Computed values

- ZnCd$_{3}$O$_{4}$ in P$\bar{4}$3m, No. 215, uniaxially strained by +0.75% along [001]: MACE-MPA-0 (machine-learned potential) V/N 15.7 Å^3/atom
- Ga$_{6}$As$_{3}$PSb$_{2}$ in P1, No. 1, under biaxial strain of +1.5% in the (001) plane: PBEsol V/N 24.6 Å^3/atom
- L12 Au$_{3}$Ni: PBEsol (remark: doubtful) V/N 15.4 Å^3/atom
- Ti$_{2}$GeSi in P4/mmm, No. 123, pressure: 8 GPa: PBE V/N 14.4 Å^3/atom
- TaNbC in P3m1: SevenNet-l3i5 (machine-learned potential) V/N 14.2 Å^3/atom
- BaSrZr$_{2}$O$_{6}$ in Pmm2, No. 25, under biaxial strain of +1.5% in the (001) plane: rigid-ion Morse (force field) (remark: doubtful) V/N 14.9 Å^3/atom
- MoHf$_{3}$N$_{4}$ in R$\bar{3}$m, No. 166, pressure: 1.5 GPa: PBEsol V/N 11.0 Å^3/atom
- WMoCo$_{6}$ in P$\bar{6}$m2, No. 187, uniaxially strained by -1% along [0001]: PET-OMat-S (machine-learned potential) V/N 11.4 Å^3/atom
- MgFeO$_{2}$ in C2/m, No. 12: PBEsol (remark: not the ground state) V/N 9.5 Å^3/atom
- Al$_{2}$TaNbO$_{8}$ in Cm, No. 8, under biaxial strain of +1.5% in the (001) plane: WC V/N 12.1 Å^3/atom
- MgSiO3 in Pbcn, +1.2% biaxial strain in the (001) plane: PET-OMAD-S+D3(BJ) (machine-learned potential) V/N 10.8 Å^3/atom; vs experiment: unstrained MgSiO3 (Pbcn): volume 10.75 Å³/atom (diffraction)
- CoNiCuAl in F-43m: RPBE (remark: not the ground state) V/N 12.1 Å^3/atom
- SnHfO$_{4}$ in P$\bar{4}$2$_{1}$m, No. 113, uniaxially strained by -3% along [110]: r2SCAN V/N 12.1 Å^3/atom
- Ge$_{3}$Si in P$\bar{4}$m2, No. 115: vdW-DF V/N 24.5 Å^3/atom
- Ta2NiS5 in Cmcm, +1% biaxial strain in the (010) plane: PBE+D3(BJ) V/N 19.2 Å^3/atom
- Ni2Ag3Cu2Ga in Pmmm, at 3 GPa: PBE V/N 13.9 Å^3/atom
- Sr$_{2}$SnNbO$_{6}$ in P4/mmm, No. 123: r2SCAN V/N 13.4 Å^3/atom
- CuMo$_{3}$ in R$\bar{3}$m, No. 166: SevenNet-0 (machine-learned potential) V/N 14.9 Å^3/atom
- Pd$_{3}$Te in Fm$\bar{3}$m, No. 225: LDA V/N 15.9 Å^3/atom
- C49 HfSi$_{2}$ in Cmcm, No. 63: PBEsol V/N 15.9 Å^3/atom; vs experiment: volume 16.23 Å³/atom (diffraction)
- tetragonal Ru$_{2}$Ge$_{3}$, under biaxial strain of +1.5% in the (001) plane: LDA V/N 15.0 Å^3/atom; vs experiment: unstrained Ru2Ge3 (P-4c2): volume 14.76 Å³/atom (diffraction)
- CuInSnO$_{4}$ in Pmc2$_{1}$, No. 26, pressure: 7.5 GPa: r2SCAN V/N 11.4 Å^3/atom
- Tl$_{2}$In$_{2}$IClBr$_{2}$ in P4mm, No. 99: LDA V/N 29.0 Å^3/atom
- ZrTe$_{2}$ in P$\bar{3}$m1, No. 164, under biaxial strain of +1.5% in the (0001) plane: LDA V/N 28.3 Å^3/atom
- spinel MgRh$_{2}$O$_{4}$, under biaxial strain of +2% in the (111) plane: MACE-MPA-0 (machine-learned potential) V/N 11.8 Å^3/atom; vs experiment: unstrained MgRh2O4 (Fd-3m): volume 11.08 Å³/atom (diffraction)
- BaCaO2 in P-6m2, #187: PBEsol V/N 16.9 Å^3/atom
- NdFeO3 in Pm-3m, at 10 GPa: rigid-ion Morse (force field) (remark: not the ground state) V/N 11.4 Å^3/atom; vs experiment: NdFeO3 (Pnma) at ambient pressure: volume 11.82 Å³/atom (293 K, diffraction)
- BiNbTe4 in Imma: optB88-vdW V/N 35.2 Å^3/atom
- TlReS4 in I41/amd, at 2 GPa: PET-OMAD-S (machine-learned potential) V/N 26.1 Å^3/atom
- InAl$_{3}$N$_{4}$ in P3m1, No. 156, pressure: 10 GPa: PET-OMat-S (machine-learned potential) V/N 11.3 Å^3/atom
- Mo$_{2}$CoS$_{4}$ in C2/m, No. 12, under biaxial strain of +1% in the (010) plane: GFN1-xTB (tight binding) V/N 16.2 Å^3/atom; vs experiment: unstrained Mo2CoS4 (C2/m): volume 15.82 Å³/atom (diffraction)
- Au$_{7}$Cu in C2/m, No. 12: EAM (force field) V/N 16.0 Å^3/atom